First-principles data

Formula  Symmetry  Case  experiment  Functional  Remark  Result
Ca3Ga2Sr3Zn4  P3m1  -  -  DFT (r2SCAN)  -  E_f -0.28 eV atom⁻¹
Hf3SSe9Zr2  P3m1  neutral Zr vacancy (V_Zr) (site 2 of 2), 45-atom host supercell  -  rVV10  doubtful: the moment doesn't fit the electron count, so bands are partly filled on this k-mesh  net magnetic moment of the simulation cell (spin only) 1.752 μB; largest atomic spin magnetic moment 0.217 μB
lutetium scandate  Pnma  (1 0 0) facet, 8.4 Å thin film  -  SevenNet-0 (machine-learned potential)  -  specific surface energy 1.25 J m-2
Al4Ca2Ga3In  P-4m2  neutral Ga vacancy (V_Ga) (4-fold site), 40-atom host supercell  -  DFT (r2SCAN)  -  average nearest-neighbor outward relaxation at the defect site -0.133 Å; displacement d_max of the most displaced host atom 0.179 Å
palladium silicide  P31m  As dopant on a Pd site (As_Pd) (4-fold site), 1 in every 18 substituted  -  TM  doubtful: it relaxed to a cell whose proportions differ from the given one's by over 8%  electronic DOS in a window of about ±0.4 eV centered on the Fermi energy 0.222 states/eV per atom
MgO8Pt3  R-3m  -  -  MS0  doubtful: it includes the strain energy of another functional's geometry  E_f -0.85 eV atom⁻¹
In4Pd5Zr  P4/mmm  (1 1 0) facet, 4.7 Å thin film  -  DFT-PBEsol  -  specific surface energy 1.01 J m-2
Nb2CN  P63/mmc  Cl substituting for C, 1 in 8  -  r2SCAN+SOC  -  energy of substitution 0.97 eV
Ge5Si  P2_1/m  (0 1 0) facet, H-passivated thin film, t = 6.0 Å  -  DFT (LDA)  doubtful: it includes the strain energy of another functional's geometry  surface formation energy with respect to the bulk and H2 molecules 0.262 J m-2
Mo10W  C2/m  -  -  DFT (LDA)  -  electronic DOS in a window of about ±0.4 eV centered on the Fermi energy 0.657 states/eV per atom
MgNi4Zn  F-43m  -  -  optB86b-vdW  -  electronic DOS in a window of about ±0.4 eV centered on the Fermi energy 0.940 states/eV per atom
BaPt3  C2/m  La dopant on a Ba site (La_Ba) (20-fold site), 1 in every 9 substituted  -  DFT (r2SCAN)  -  energy of substitution -1.23 eV
Mo6Se8Sn  R-3  neutral Mo self-interstitial (Mo_i), 30-atom supercell, elemental reference states  -  hybrid DFT (HSE06)  doubtful: it includes the strain energy of another functional's geometry  formation energy E_f 0.72 eV
PSbTi2  P6_3/mmc  -  -  hybrid DFT (HSE06)  -  electronic DOS in a window of about ±0.4 eV centered on the Fermi energy 0.326 states/eV per atom
AlIrTaTc  F-43m  (1 1 0) facet, 6.5 Å thin film  -  hybrid DFT (HSE06)  -  electronic DOS in a window of about ±0.2 eV centered on the Fermi energy 0.403 states/eV per atom
nickel disulfide  Pnnm  (1 0 0) facet, 4.5 Å thin film  -  DFT (LDA)  -  electronic DOS in a window of about ±0.2 eV centered on the Fermi energy 0.733 states/eV per atom
paratellurite (tellurium dioxide)  -  (1 0 1) facet, 4.1 Å thin film  bulk TeO2 (P43212): band gap = 3.69 eV (powder, 295 K, diffuse reflectance)  DFT-PBEsol  -  calculated band gap 2.17 eV
Fe2MnSnN  P4/mmm  Ga substituting for Sn, 12.5% Ga  -  DFT-PBEsol  doubtful: the cells may be in different spin or electronic states, so their differences needn't come from the stated change  electronic DOS in a window of about ±0.4 eV centered on the Fermi energy 0.976 states/eV per atom; spin polarization around the Fermi energy -23.19 %
nickel cobaltite  I4_1/amd  Al dopant on a Ni site (Al_Ni), 1 in every 4 substituted  -  BEEF-vdW  doubtful: it includes the strain energy of another functional's geometry  energy of substitution -4.82 eV
Mg2IrZn2  C2/c  -  -  hybrid DFT (HSE06)  -  electronic DOS in a window of about ±0.2 eV centered on the Fermi energy 0.304 states/eV per atom
GaSb2Ti5  I4/mcm  neutral Ga vacancy (V_Ga), 32-atom supercell, elemental reference states  -  DFT (LDA)  doubtful: it includes the strain energy of another functional's geometry  formation energy E_f 3.77 eV
AgMgY2  P4/mmm  (1 1 0) facet, 5.2 Å thin film  -  r2SCAN+SOC  -  E_vac − E_F 3.59 eV
AlInSc4Si4  P4/m  -  -  hybrid DFT (HSE06)  doubtful: it includes the strain energy of another functional's geometry  E_f -0.71 eV atom⁻¹
GePdTi  P-6m2  (11-20) facet, 10.6 Å thin film  -  DFT-PBEsol  -  E_vac − E_F 4.48 eV